MgTe (space group F-43m); DFT-PBEsol; Poisson's ratio (Hill average) 0.356; longitudinal speed of sound in a polycrystal 3.711 km/s; transverse speed of sound in a polycrystal 1.756 km/s; elastic Debye temperature 182.7 K
Cd2SnO4 (space group C2/m); hybrid DFT (HSE06) (remark: doubtful: it includes the strain energy of another functional's geometry); energy relative to the Pbam structure 77.13 meV/atom
CoScC$_{2}$ (space group P4/nmm); OFR2; volume 10.0 Å³ per atom
L12 Au$_{3}$Pd; DFT (r2SCAN); density 17.20 g/cm³; mean distance to the nearest neighbour 2.877 Å; lattice constant a 4.068 Å; shortest distance from Au to another atom 2.877 Å
titania (space group Pna2$_{1}$), +2% [010] uniaxial strain; DFT (r2SCAN); energy relative to the unstrained cell 1.125 meV/atom; uniaxial stress, positive in tension 0.765 GPa
Al$_{3}$Fe$_{2}$Mn (space group P4/mmm); DFT (r2SCAN); density of states within about 0.2 eV of the Fermi level 0.771 states/eV per atom; spin polarisation near the Fermi level -61.43 %; largest spin moment on one atom 3.088 μB
Sn5ZnS3Se3 (space group R3); DFT-PBEsol (remark: without LO-TO splitting); top optical phonon 213 cm⁻¹
Li2CaI4 (space group C2/m); DFT-PBEsol; energy of formation -1.55 eV per atom
PdTi$_{2}$Sb$_{3}$ (space group P$\bar{4}$m2); DFT (r2SCAN); energy of formation -0.44 eV per atom
AcSr$_{2}$NaSe$_{4}$ (space group P2/m); DFT (r2SCAN); energy of formation -2.18 eV per atom
PtIrFeV (space group Pmmm); MACE-MPA-0 (machine-learned potential) (remark: without LO-TO splitting); top optical phonon 219 cm⁻¹
TaCuAg$_{2}$Te$_{4}$ (space group P$\bar{4}$2m); DFT (r2SCAN) (remark: without LO-TO splitting); top optical phonon 209 cm⁻¹
Cd$_{3}$ZnTe$_{4}$ (space group P$\bar{4}$3m); DFT (LDA); energy of mixing from CdTe and ZnTe in the F-43m structure 6.361 meV/atom
TiAgCu2 (space group Fm-3m); DFT-PBEsol; volume 13.7 Å³ per atom
In$_{5}$P$_{3}$As$_{2}$ (space group Cm), under 2 GPa pressure; GFN1-xTB (tight binding); volume 26.3 Å³ per atom
CdCuAgGeSe$_{4}$ (space group I$\bar{4}$); DFT-PBEsol; energy of formation -0.29 eV per atom
A15 Cr$_{3}$Ge, biaxially strained by -3% in the (001) plane, cell otherwise fixed; hybrid DFT (HSE06) (remark: without LO-TO splitting); top optical phonon 393 cm⁻¹
Al$_{5}$GaP$_{5}$As (space group Cm), under 2 GPa pressure; DFT-PBEsol; calculated band gap 1.31 eV
α-gallia; SevenNet-0 (machine-learned potential); volume 10.1 Å³ per atom [measured: Ga2O3 (C2/m): volume = 10.44 Å³/atom (273 K, diffraction)]
CdTlAsCl$_{6}$ (space group P312); DFT (LDA); hole mass (harmonic mean over directions) 1.632 m_e
Zr2TiSiO8 (space group C222); DFT-PBEsol; mean electron mass 1.09 electron masses
Ga4AlP5 (space group R3m); DFT-PBEsol; elastic constant C13 41.60 GPa; elastic constant C33 172.9 GPa; elastic constant C44 45.47 GPa; Poisson's ratio (Hill average) 0.249; Vickers hardness (empirical estimate) 7.764 GPa; longitudinal speed of sound in a polycrystal 6.373 km/s
cesium iodide (space group Fm$\bar{3}$m); r²SCANh; calculated band gap 5.00 eV [measured: CsI (B2 (CsCl-type), Pm-3m): band gap = 6.3 eV]
Pt$_{10}$RhIr (space group I4/mmm), under 4.5 GPa pressure; optB86b-vdW; volume 14.9 Å³ per atom
WSnZn$_{2}$Mg$_{2}$O$_{8}$ (space group C2/m); HSE12 (remark: doubtful); calculated smallest direct gap 1.745 eV
InAlO3 (space group R3m); DFT-PBEsol; bulk modulus 197 GPa
B$_{2}$PAs (space group I$\bar{4}$2d), -3% [110] uniaxial strain; PBEsol+D3; volume 12.1 Å³ per atom
Al$_{4}$NAsSb$_{2}$ (space group R3m); DFT (r2SCAN); lowest optical phonon at the zone centre (negative if imaginary) -109.9 cm⁻¹
GaRu$_{2}$Sc$_{3}$ (space group P4/mmm); HSE12s; calculated band gap 0.00 eV
Al4BiSb3 (space group I4mm); r²SCAN+D3(BJ); bulk modulus 24 GPa
MgAg2SnSe4 (space group P-42m), +3% uniaxial strain along [001]; DFT-PBEsol (remark: without LO-TO splitting); top optical phonon 287 cm⁻¹
strontium orthosilicate (space group Fddd); DFT (LDA); calculated band gap 4.00 eV